Calculated properties

Task: estimate the optB88-vdW result for ordered Mg₀.₇₅Zn₀.₂₅O (R-3m) ((10-10) biaxial strain, ε_∥ = -2.25%, ε_⊥ = 0).
Answer: computed smallest direct gap 3.581 eV

Task: estimate the LDA result for ordered W₀.₇₅Mo₀.₂₅SeTe (P3m1).
Answer: computed smallest direct gap 0.659 eV

Task: estimate the HSE06@PBE result for ordered Ge₀.₁₂₅Si₀.₈₇₅C (P3m1) (uniaxial [0001] strain of -0.75%).
Answer: computed smallest direct gap 4.387 eV

Q: What does PW91 give for LiZnN (F-43m)?
A: The computed smallest direct gap is 0.531 eV.
Measurements on it find a band gap of 1.91 eV (at an unstated temperature).

Task: estimate the HSE06@PBE result for Se2S (C2) (-2% biaxial strain in the (001) plane).
Answer: computed smallest direct gap 1.461 eV

Task: estimate the GLLB-SC result for In₂AlP₃ (Imm2).
Answer: computed smallest direct gap 2.446 eV

Task: estimate the GW (G₀W₀@PBE) result for Mg₃SSe₂ (P3m1) (under uniaxial strain of -1.5% in the [11-20] direction, other dimensions fixed).
Answer: computed smallest direct gap 3.892 eV

Q: What does B3LYP give for Al3NP2 (P3m1) (+1.5% biaxial strain in the (0001) plane)?
A: The computed smallest direct gap is 1.533 eV.

Q: What does GLLB-SC give for HfTi3O8 (Cmmm) (+1.5% biaxial strain in the (010) plane)?
A: The computed smallest direct gap is 4.041 eV.

Q: What does PBEsol give for ordered Ge₀.₂₅Si₀.₇₅O₂ (P3) (uniaxial [0001] strain of +0.8%)?
A: The computed smallest direct gap is 4.740 eV.

Task: estimate the HSE06 result for Cu6Hg3As4S12 (R3) (+0.5% uniaxial strain along [0001]).
Answer: computed smallest direct gap 1.171 eV

Task: estimate the HSE06 result for BiSbTe₃ (C2/m).
Answer: computed smallest direct gap 0.568 eV

Task: estimate the r²SCAN result for cristobalite-type BPO4 (I-4).
Answer: computed smallest direct gap 8.473 eV

Task: estimate the PBE0 result for HgMgSe2 (R3m).
Answer: computed smallest direct gap 1.759 eV

Q: What does BLYP give for Li₂PtO₂ (Immm)?
A: The computed smallest direct gap is 2.061 eV.

Task: estimate the RPBE result for Pb2HfSnO6 (P4/mmm).
Answer: computed smallest direct gap 2.076 eV